* monoclinic AsPN2Cl4 [Cm], +4.5% uniaxial strain along [010]: PET-MAD-S 1.6+D3(BJ) (machine-learned potential) volume 24.6 Å³/atom
* orthorhombic Sn2Zr3CGe4 [Imm2]: PET-OMAD-S (machine-learned potential) volume 25.0 Å³/atom
* rhombohedral Ge7C5 [R3]: GGA-PBEsol volume 13.6 Å³/atom
* monoclinic SnZnS2 [Pm]: rev-vdW-DF2 volume 24.8 Å³/atom
* orthorhombic Cu2GeSe3, -1.5% biaxial strain in the (001) plane: r²SCAN volume 21.3 Å³/atom [experimental value: unstrained Cu2GeSe3 (Cc): volume = 21.48 Å³/atom (293 K, diffraction)]
* tetragonal RuCuAl4 [I422], +1% uniaxial strain along [110]: GGA-PBE volume 15.6 Å³/atom
* NaLiFe2Bi2 [P4mm]: MACE-MPA-0 (machine-learned potential) volume 22.4 Å³/atom
* orthorhombic HfSi [Cmmm]: PET-OMat-S (machine-learned potential) (remark: doubtful: it relaxed to a cell whose proportions differ from the given one's by over 8%) volume 17.8 Å³/atom [experimental value: HfSi (Pnma): volume = 16.97 Å³/atom (diffraction)]
* rhombohedral NaLiTaVO6 [R3], -1.2% biaxial strain in the (11-20) plane: DFT-LDA volume 10.1 Å³/atom
* cubic CuFe2S4 [Fd-3m], at 1.5 GPa: GGA-PBEsol volume 14.7 Å³/atom
* rhombohedral Ru4GeSi3 [R3], -2% biaxial strain in the (0001) plane: PET-OMAD-S (machine-learned potential) volume 12.8 Å³/atom
* tetragonal FeCoNi6 [P4/mmm]: GGA-PBEsol volume 10.5 Å³/atom